Computed values

| crystal | symmetry | system | method | computed VBM–CBM gap [eV] | experiment |
|---|---|---|---|---|---|
| Sr6CSeCl6 | P4/mmm | - | GAM | 0.00 | - |
| Co7Ge4Pd | P-3m1, No. 164 | - | HSE06 | 0.00 | - |
| Sr2Ta2O7 | Cmc21 | +1% biaxial strain in the (001) plane | HSE06 | 4.34 | unstrained Sr2Ta2O7 (Cmcm): band gap 4.6 eV |
| C10H6O6 | C2/c | at 4.5 GPa | rVV10 | 1.98 | - |